DFT results

When GaAs is calculated with r2SCAN meta-GGA, the cell volume per atom is 22.8 A^3/atom. As measured, it has a volume of 22.59 Å³/atom (diffraction).
We ran DFT (PBEsol) on GeSi2 [Cm] (+0.75% biaxial strain in the (001) plane) and found that its cell volume per atom is 21.2 A^3/atom.
We ran PET-OMat-S (machine-learned potential) on hexagonal CsLaTi2S6 [P-6m2] (at 3 GPa) and found that its cell volume per atom is 21.2 A^3/atom.
We ran DFT (PBEsol) on InGa2AlSb4 [R3m] (+1.5% uniaxial strain along [0001]) and found that its cell volume per atom is 30.5 A^3/atom.
When SnNiPF [P4/mmm] is calculated with DFT (PBEsol), the cell volume per atom is 16.4 A^3/atom.
We ran WC on monoclinic ordered Hf0.8Zr0.2O2 [C2/m] (at 2.5 GPa) and found that its cell volume per atom is 10.6 A^3/atom.
We ran rigid-ion Morse (force field) on BaAl2ZrO6 [R32] and found that its cell volume per atom is 10.9 A^3/atom.
We ran DFT (PBE) on Hf5N5O2 [C2/m] and found that its cell volume per atom is 11.7 A^3/atom.
When orthorhombic Ga3AlP3As [Amm2] (-1.2% uniaxial strain along [100]) is calculated with PET-OMAD-S+D3(BJ) (machine-learned potential), the cell volume per atom is 20.1 A^3/atom.
We ran PBE+D3 on tetragonal SnZnO2 [P4mm] and found that its cell volume per atom is 17.1 A^3/atom.
We ran DFT (PBEsol) on rock-salt HfN and found that its cell volume per atom is 11.4 A^3/atom. In experiments on it, the volume is 11.53 Å³/atom (diffraction).
When Mg2Zn3O5 [I-4m2] (at 6 GPa) is calculated with rigid-ion Morse (force field), the cell volume per atom is 11.4 A^3/atom.
We ran r2SCAN meta-GGA on tetragonal YIn2GaN4 [I4/mmm] and found that its cell volume per atom is 12.5 A^3/atom.
We ran CHGNet 0.3.0 (machine-learned potential) on orthorhombic PbTiO2S [Amm2] (at 12 GPa) and found that its cell volume per atom is 14.5 A^3/atom.
We ran PW91 on wurtzite SiGe [P63mc] (+2.4% biaxial strain in the (10-10) plane) and found that its cell volume per atom is 22.8 A^3/atom.
We ran DFT (PBEsol) on rutile RhO2 and found that its cell volume per atom is 10.2 A^3/atom.